crystal & symmetry & case & experiment & functional & remark & result \\
\hline
Co$_{5}$Pd$_{10}$B & I4 & - & - & r²SCAN & - & modulus of rigidity 55 GPa; tensile modulus 150 GPa \\
BeIn$_{2}$S$_{4}$ & I$\bar{4}$ & substitutional Zn impurity at the In site & - & the study of a defect (r2SCAN, against HSE06's band edges, with one trapped carrier's self-interaction removed) & - & defect formation energy (DFE) with E$_{F}$ at the center of the band gap, under defect-favoring growth conditions 0.52 eV \\
Cu$_{7}$Se$_{4}$ & R$\bar{3}$m & - & - & r²SCAN & - & mean atomic volume 18.2 Å3/atom \\
RbTi$_{5}$N$_{6}$ & P$\bar{3}$m1 & - & - & r²SCAN & - & calculated VBM–CBM gap 0.00 eV \\
vacancy-ordered double perovskite Cs$_{2}$TeCl$_{6}$ & Fm$\bar{3}$m & - & optical gap = 3.15 eV (powder, 300 K, UV-vis absorption) & HSE & - & calculated minimum direct band gap 3.59 eV; calculated fundamental gap including spin–orbit effects 3.26 eV \\
eta2-CuAl & C2/m & - & volume = 14.03 Å³/atom (diffraction) & r²SCAN & - & mean atomic volume 13.7 Å3/atom \\
Ba3CaLa2Fe6O16 & P4mm & (110) surface & - & r2SCAN+U & - & specific surface energy 1.20 J/m2 \\
In$_{7}$Ga$_{5}$S$_{18}$ & Cm & - & - & HSE & - & calculated minimum direct band gap 2.69 eV \\
Sc$_{2}$TiTa$_{2}$N$_{5}$ & R$\bar{3}$m & (01$\bar{1}$8) facet & - & r²SCAN & - & specific surface energy 1.86 J/m2 \\
Sr4Sc13Hf6In5C8O4 & I4/mmm & - & - & r²SCAN & - & ΔH$_{f}$ -1.21 eV/atom \\
LiP3 & P3112 & - & - & r2SCAN+rVV10 & - & calculated minimum direct band gap 0.75 eV \\
Zr2SnN & P63/mmc & - & - & r²SCAN & - & modulus of rigidity 78 GPa; tensile modulus 199 GPa \\
Ba$_{2}$CaGa$_{2}$N$_{4}$ & Pnna & - & - & r2SCAN+rVV10 & - & mean atomic volume 16.7 Å3/atom \\
K2SnS3 & P-1 & - & - & GGA-PBEsol & - & modulus of rigidity 8 GPa; tensile modulus 21 GPa \\
Ba2 H2 Lu1 O4 Sc1 & P3$_{1}$21 & - & - & an estimate of Ce³⁺'s light (r2SCAN+U ΔSCF and a learned potential's force constants) & - & predicted Stokes shift ΔS of the Ce³⁺ activator 0.33 eV; predicted full width at half maximum of each of the two Ce³⁺ emission sub-bands at room temperature 293 meV \\
PdTaO4 & Cmmm & - & - & r²SCAN & - & ρ 8.24 g cm⁻³; E$_{compound}$ − E$_{competing}$ phases 104 meV per atom; cohesive energy E$_{c}$ 5.81 eV/atom \\
Mn$_{9}$Pd$_{10}$Ge$_{8}$ & Cm & - & - & r²SCAN & - & ρ 8.72 g cm⁻³; E$_{compound}$ − E$_{competing}$ phases 25 meV per atom; cohesive energy E$_{c}$ 4.15 eV/atom; D(E$_{F}$) 0.23 per eV per atom \\
ordered Hg$_{0.5}$Cd$_{0.5}$BeTe$_{2}$ & I$\bar{4}$ & - & - & r²SCAN & - & net magnetization 0.00 μB per atom \\
Ti6Al4N3 & R-3m & - & - & r²SCAN & - & ρ 4.17 g cm⁻³; E$_{compound}$ − E$_{competing}$ phases 39 meV per atom; cohesive energy E$_{c}$ 5.54 eV/atom; D(E$_{F}$) 0.42 per eV per atom \\
Ta$_{4}$NbWRe$_{4}$ & I4/mmm & (1 0 7) facet & - & r²SCAN & - & specific surface energy 3.66 J/m2 \\
SbTe$_{2}$ & P$\bar{3}$m1 & (10$\bar{1}$0) facet & - & r2SCAN+D4 & - & specific surface energy 0.20 J/m2 \\
ordered IrIn$_{0.5}$Ga$_{0.5}$ & P4/mmm & - & - & r²SCAN & - & ρ 15.44 g cm⁻³; cohesive energy E$_{c}$ 5.18 eV/atom; D(E$_{F}$) 0.28 per eV per atom \\
Mg$_{2}$HgSe$_{2}$ & P3c1 & (21$\bar{3}$0) facet & - & r2SCAN+rVV10 & perhaps lowered by a distortion & specific surface energy 0.41 J/m2 \\
monoclinic InTaO$_{4}$ & - & neutral O monovacancy, O-rich limit & - & HSE & - & E$_{form}$ 4.87 eV \\
Zn$_{4}$O(SeO$_{4}$)$_{3}$ & F$\bar{4}$3c & (1 1 0) facet & - & r²SCAN & - & specific surface energy 0.37 J/m2 \\
Li$_{3}$BaCaPN$_{4}$ & P$\bar{1}$ & - & - & r²SCAN & - & net magnetization 0.00 μB per atom \\
TmLuO$_{2}$(O$_{2}$) & P2/m & - & - & r2SCAN+rVV10 & - & mean atomic volume 12.1 Å3/atom \\
AuZn4 & I4/m & - & - & r2SCAN+rVV10 & - & elongation ratio of the Wulff shape 1; equilibrium morphology flatness 1.01; area-weighted mean surface energy from the Wulff construction 0.86 J/m2; formation energy of a 5-nanometer particle 0.001 eV/atom; sphericity of the Wulff shape 0.88 \\
FrMgSb & P4/nmm & - & - & r²SCAN & - & mean atomic volume 38.0 Å3/atom \\
CaCeTiN3 & C2/c & - & - & r²SCAN & - & bulk modulus K 99 GPa \\
Cs$_{2}$LuMg$_{2}$ScSe$_{6}$ & P2$_{1}$/c & - & - & r2SCAN+rVV10 & - & ρ 4.73 g cm⁻³; E$_{compound}$ − E$_{competing}$ phases 19 meV per atom; cohesive energy E$_{c}$ 4.27 eV/atom \\
Ni(HNO3)(NO3)2 & P1 & - & - & r2SCAN+U+rVV10 & - & ρ 2.82 g cm⁻³; E$_{compound}$ − E$_{competing}$ phases 15 meV per atom \\